Task: estimate the DFT-LDA result for orthorhombic BAs (boron arsenide) (Fmm2, No. 42).
Answer: volume 18.2 Å³/atom
Experiment gives BAs (F-43m) a volume of 13.63 Å³/atom (diffraction).